Computed values

| Compound | Space group | System | Functional | Result | observed |
|---|---|---|---|---|---|
| HgK₂Se₂ | #12 | - | optPBE-vdW | calculated smallest direct gap 1.612 eV | - |
| Ti₂I₅Br | #38 | (001) plane strained biaxially by +3% | rev-vdW-DF2 | energy relative to the unstrained cell 5.791 meV/atom; mean in-plane stress, positive in tension 1.026 GPa | - |
| MnCsC₃N₃ | #225 | -2.25% strain along the [111] axis, no transverse cell relaxation | r2SCAN | net moment 0.12 μB/atom | - |
| Co₂MnMg | #166 | - | PET-OMat-S (machine-learned potential) | energy of formation 0.10 eV/atom | - |
| Sr2NiReO6 | Fm-3m | - | PET-OMat-S (machine-learned potential) | bulk modulus 137 GPa | - |
| MgZnV2O6 | Amm2 | spins parallel | r2SCAN0 | calculated band gap 5.20 eV | - |
| Al₂YInN₄ | #156 | (0001) plane strained biaxially by +1.5% | HSE06 | calculated band gap 2.42 eV | - |
| palmierite-type Nb₂Ba₃O₈ | #166 | (0001) plane strained biaxially by -0.5% | r2SCAN | lattice constant a 6.029 Å; lattice constant c 21.43 Å; density 5.361 g/cm³; mean distance to the nearest neighbour 2.030 Å; shortest distance from Ba to its first shell of neighbours 2.574 Å; longest distance from Ba to its first shell of neighbours 2.780 Å | unstrained Nb2Ba3O8 (R-3m): a = 6.048, c = 21.289 Å (diffraction) |
| Hg2Zn4S3Se3 | P3m1 | - | r2SCANh | calculated smallest direct gap 1.492 eV | - |
| PbCdPSb | #24 | - | PET-OMat-S (machine-learned potential) | shear modulus (Hill average) 13.28 GPa; Young's modulus (Hill average) 35.70 GPa; Poisson's ratio (Hill average) 0.344; longitudinal speed of sound in a polycrystal 3.048 km/s; transverse speed of sound in a polycrystal 1.485 km/s; elastic Debye temperature 155.5 K | - |
| iron(III) selenide | #148 | at the lattice parameters of Fe₂S₃ | LDA | calculated band gap 0.00 eV | - |
| AlIn₅P₅Sb | #25 | +1% strain applied along the [100] axis | r2SCAN | energy relative to the unstrained cell 0.727 meV/atom; uniaxial stress, positive in tension 0.903 GPa | - |